First-principles data

compound  space group  case  theory  result  measured
Cs₄Cd₆S₉  P1  -  G0W0 with spin-orbit coupling  calculated energy gap 3.34 eV  -
Ta3NbNi2  Fmm2  (110) surface, no spin  r2SCAN  work function Φ 4.25 eV  -
TiNbAl2  I4/mmm  -  PBEsol  formation energy from the elements -0.38 eV/atom  -
Ta₂₆C₂₇  R3̄m  -  r2SCAN  formation energy from the elements -0.64 eV/atom  -
OsIr  P4/nmm  -  r2SCAN  bulk modulus K 401 GPa  -
hexagonal rubidium zinc fluoride  P6₃/mmc  -  r2SCAN  volume 14.4 A^3/atom  volume = 14.50 Å³/atom (diffraction)
D022 tantalum trialuminide  -  -  r²SCAN+rVV10  magnetic moment 0.00 μB/atom  -
Hf4Zr4TlSi8Sb4Te4  Cmmm  -  r²SCAN+rVV10  rigidity modulus 43 GPa; Young's modulus 106 GPa  -
Ti₂V₃CrB₂C₄  Amm2  (0 0 1) surface plane  r2SCAN  ΔE_F* (r2SCAN) -0.70 eV  -
KMo₄O₆  P4/mbm  -  PBEsol  rigidity modulus 46 GPa; Young's modulus 127 GPa  -
CaSn3O7  P-1  -  HSEsol  volume 11.7 A^3/atom  -
Pb15RhS32  P1  (101) surface  r2SCAN  surface energy per unit area 0.30 J m-2  -
lutetium(III) telluride  C2/m  -  r²SCAN+D4  rigidity modulus 18 GPa; Young's modulus 44 GPa  -
Ca₃LaAs₃  R3c  -  r²SCAN+rVV10  calculated energy gap 0.85 eV  -
Y₂Zr₄C₃N₃  P3m1  -  r2SCAN  calculated energy gap 0.00 eV  -
protactinium pentachloride  C2/c  -  r²SCAN+rVV10  crystal density 3.78 g/cm^3; signed distance to the hull of all other phases (positive above) -189 meV atom⁻¹; E_coh per atom 4.40 eV/atom  density = 3.74 g/cm³ (monoclinic)